## Fe3Co3Ni2 (space group No. 10), 1/1 superlattice
PBEsol results
mean distance from Co to its 12 nearest neighbours: 2.472 Å
mean distance from Fe to its 12 nearest neighbours: 2.476 Å

## Fe2Pt3Ni (space group P4/mmm)
EAM (force field) results
bulk modulus: 213 GPa

## HfBiSb (space group No. 129), 1/1 superlattice
rSCAN results
remark: doubtful: it includes the strain energy of another functional's geometry
energy of formation: -0.2 eV per atom

## HfFeAg4 (space group No. 216)
HSE06 results
computed band gap: 0.0 eV

## TiNbW2C3 (space group No. 8), 1/1 superlattice
r2SCAN results
density: 11.13 g/cm³
mean distance to the nearest neighbour: 2.112 Å
lattice constant a: 10.19 Å
lattice constant b: 3.074 Å
lattice constant c: 5.291 Å
β of the conventional cell: 101.4 °

## Sr2FeRuO6 (space group No. 225)
PBEsol+DMFT results
largest lasting moment of a d shell in the paramagnet: 4.588 μB
largest instantaneous moment of a d shell: 4.628 μB

## TaNbB3 (space group Amm2), 1 + 1 superlattice
LDA results
remark: doubtful: it includes the strain energy of another functional's geometry
energy of formation: -0.8 eV per atom

## ordered Hf0.5Zr0.5O2 (space group No. 6), 1/1 superlattice
r2SCAN results
volume: 11 Å³ per atom

## Mg2PdCu3 (space group R-3m)
MN12-SX results
computed band gap: 0.0 eV

## MnSeS (space group No. 156), 1/1 superlattice
rev-vdW-DF2 results
net moment: 0.9 μB per atom

## Fe6AlGa (space group Pmmm), 3 + 3 superlattice
PET-OMat-S (machine-learned potential) results
volume: 12 Å³ per atom

## SrZrAs2 (space group P63/mmc)
r2SCAN results
volume: 25 Å³ per atom

## VPd2 (space group No. 71)
vdW-DF-cx results
density of states within about 0.4 eV of the Fermi level: 0.827 states/eV per atom

## Ba2Mg4CoPt (space group No. 12), 2/2 superlattice
HSE06 results
computed band gap: 0.0 eV

## SrMgCu2 (space group No. 123)
PBEsol results
density of states within about 0.4 eV of the Fermi level: 0.449 states/eV per atom

## RbAlS2 (space group No. 40)
HSE06 results
energy of formation: -1.4 eV per atom

## Y2BiO2 (space group I4/mmm)
r2SCAN results
volume: 20 Å³ per atom

## rutile (TiO2)
r2SCAN results
volume: 10 Å³ per atom
experimental value: volume = 10.40 Å³/atom (diffraction)

## 3R-MoSe2
PBEsol+DMFT results
computed band gap: 0.9 eV
experimental value: MoSe2 (3-layer polytype, R3m): optical gap = 1.4 eV (nanostructure, 2 layers, 4 K, photoluminescence)

## MnCoRu4Sb2 (space group No. 123), 1/1 superlattice
PET-OMat-S (machine-learned potential) results
energy of formation: 0.1 eV per atom

## ScSe2 (space group No. 129)
MS0 results
remark: doubtful: it includes the strain energy of another functional's geometry
energy of formation: -1.4 eV per atom

## HfCu (space group No. 129)
rSCAN results
energy of formation: -0.2 eV per atom

## GeP, nanosheet, bilayer, 0° twist, P atop P
r2SCAN results
electron affinity: 4.5 eV

## ordered Cd0.5Hg0.5Se (space group No. 115), 1/1 superlattice
r2SCAN results
density: 6.674 g/cm³
mean distance to the nearest neighbour: 2.664 Å
lattice constant a: 4.366 Å
lattice constant c: 6.147 Å
mean distance from Cd to its 4 nearest neighbours: 2.659 Å
mean distance from Hg to its 4 nearest neighbours: 2.681 Å

## PtAlIn (space group P4/nmm), 1 + 1 superlattice
PBEsol results
elastic Debye temperature: 235.9 K

## In2As2TeSSe4 (space group P3m1), 1 + 1 superlattice
MVS results
mean electron mass: 0.28 electron masses

## Cs2MoI6 (space group No. 164)
AM05 results
density of states within about 0.4 eV of the Fermi level: 0.451 states/eV per atom
spin polarisation near the Fermi level: 86.33 %
largest spin moment on one atom: 1.784 μB

## Na2SrSeS (space group P3m1), 3 + 3 superlattice
PBEsol results
computed band gap: 2.4 eV

## Sc3Ru2Co (space group Cmmm)
PBEsol results
energy of formation: -0.5 eV per atom

## Hf4C3S (space group No. 65)
PBEsol results
density of states within about 0.4 eV of the Fermi level: 0.250 states/eV per atom

## TlKCdO2 (space group I4mm)
PBEsol results
hole mass (harmonic mean over directions): 0.593 m_e

## TaPt2 (space group No. 63)
r2SCAN results
density of states within about 0.4 eV of the Fermi level: 0.365 states/eV per atom